compound & space group & system & functional & remark & result & observed \\
\hline
Fe$_{7}$Ga & I4/mmm & - & r2SCAN & - & lattice constant a 4.065 Å; lattice constant c 11.51 Å; density 8.043 g/cm³; mean distance to the nearest neighbour 2.475 Å; shortest distance from Fe to its first shell of neighbours 2.462 Å; longest distance from Fe to its first shell of neighbours 2.949 Å & - \\
Cd$_{4}$SSe$_{3}$ & R3m & -2% biaxial strain in the (0001) plane & HSE06 & - & lattice constant a 4.211 Å; lattice constant c 42.87 Å; density 5.438 g/cm³; mean distance to the nearest neighbour 2.597 Å; shortest distance from Se to its first shell of neighbours 2.626 Å; longest distance from Se to its first shell of neighbours 2.654 Å & - \\
NiAgCu$_{3}$ & Imm2 & - & r2SCAN & - & lattice constant a 2.706 Å; lattice constant b 3.291 Å; lattice constant c 13.94 Å; density 9.557 g/cm³; mean distance to the nearest neighbour 2.505 Å; shortest distance from Ag to its first shell of neighbours 2.662 Å & - \\
MgZnSi2Sb3P & P1 & +0.8% uniaxial strain along [001] & HSE06 & - & lattice constant a 5.984 Å; lattice constant b 6.085 Å; lattice constant c 7.171 Å; density 4.262 g/cm³; mean distance to the nearest neighbour 2.444 Å; shortest distance from Si to its first shell of neighbours 2.287 Å & - \\
diyttrium carbide electride & - & - & r2SCAN & - & lattice constant a 3.617 Å; lattice constant c 18.40 Å; density 4.536 g/cm³; mean distance to the nearest neighbour 2.486 Å; shortest distance from Y to another atom 2.486 Å & a = 3.625, c = 17.964 Å (diffraction) \\
Cs$_{4}$Pt$_{2}$S$_{2}$TeSe & Cm & at 4 GPa & r2SCAN & - & lattice constant a 8.339 Å; lattice constant b 10.43 Å; lattice constant c 7.515 Å; density 6.793 g/cm³; mean distance to the nearest neighbour 2.822 Å; shortest distance from Se to its first shell of neighbours 2.470 Å & - \\
TiCu$_{2}$Al$_{3}$ & Pm & - & r2SCAN & - & lattice constant a 4.208 Å; lattice constant b 3.022 Å; lattice constant c 6.861 Å; density 5.000 g/cm³; mean distance to the nearest neighbour 2.570 Å; β of the conventional cell 103.0 ° & - \\
Se$_{2}$S & C2 & +1.2% biaxial strain in the (010) plane & r2SCAN+D3(BJ) & doubtful: two programs disagree under rev-vdW-DF2 & lattice constant a 7.418 Å; lattice constant b 4.402 Å & - \\
HfTiS$_{4}$ & P$\bar{3}$m1 & - & r2SCAN+D3(BJ) & - & lattice constant a 3.528 Å; lattice constant c 11.56 Å; density 4.726 g/cm³; mean distance to the nearest neighbour 2.482 Å & - \\
TiTa$_{5}$Pt$_{2}$ & P$\bar{4}$m2 & - & r2SCAN & - & lattice constant a 5.154 Å; lattice constant c 5.107 Å; density 16.44 g/cm³; mean distance to the nearest neighbour 2.635 Å & - \\
Pb2SnSTe2 & Cm & - & PBEsol & - & lattice constant a 7.603 Å; lattice constant b 4.390 Å; lattice constant c 10.73 Å; density 7.607 g/cm³; mean distance to the nearest neighbour 3.056 Å; mean distance from S to its 6 nearest neighbours 2.952 Å & - \\
LiScAgAl & I-4m2 & - & r2SCAN & - & lattice constant a 4.566 Å; lattice constant c 6.457 Å; density 4.606 g/cm³; mean distance to the nearest neighbour 2.796 Å; mean distance from Al to its 8 nearest neighbours 2.796 Å & - \\
BaMg$_{2}$P$_{2}$ & I4/mmm & - & r2SCAN & - & lattice constant a 4.231 Å; lattice constant c 13.42 Å; density 3.425 g/cm³; mean distance to the nearest neighbour 2.768 Å & - \\
weberite strontium pyroantimonate & - & -1.6% biaxial strain in the (001) plane & r2SCAN & - & lattice constant a 7.363 Å; lattice constant b 10.23 Å; lattice constant c 7.796 Å; density 6.001 g/cm³; mean distance to the nearest neighbour 2.046 Å; shortest distance from O to its first shell of neighbours 1.934 Å & Sr2Sb2O7 (Imma): a = 7.456, b = 10.371, c = 7.686 Å (powder, on the paper's own axes) \\
HfFe$_{5}$ & F$\bar{4}$3m & at 5 GPa & r2SCAN & - & lattice constant a 6.776 Å; density 9.774 g/cm³; mean distance to the nearest neighbour 2.527 Å & - \\
B$_{2}$PAs & Pmc2$_{1}$ & - & HSE06 & - & lattice constant a 3.268 Å; lattice constant b 5.664 Å; lattice constant c 5.416 Å; density 4.225 g/cm³; mean distance to the nearest neighbour 1.980 Å; shortest distance from As to its first shell of neighbours 2.042 Å & - \\